Comparing methods with experiment: lattice constant c

### 1T-TiS2 (P-3m1)
| source | value | notes |
|---|---|---|
| lab | 5.701 Å | hexagonal |
| lab | 5.701 Å | CdI2 type |
| lab | 5.702 Å | 298 K, powder X-ray diffraction |
| PBE0 | 6.548 Å | calculated |
| LDA | 5.436 Å | calculated |
| r2SCAN | 5.964 Å | calculated |

### PrPt5 (P6/mmm)
| source | value | notes |
|---|---|---|
| lab | 4.39 Å | CaCu5 type, approximate value |
| lab | 4.385 Å | diffraction |
| PBEsol | 4.371 Å | calculated |

### CePd2Al3 (P6/mmm)
| source | value | notes |
|---|---|---|
| lab | 4.213 Å | diffraction |
| PBEsol | 4.202 Å | calculated |

### BiI3 (P-3)
| source | value | notes |
|---|---|---|
| lab | 20.676 Å | diffraction |
| PBE+D3(BJ) | 22.21 Å | calculated |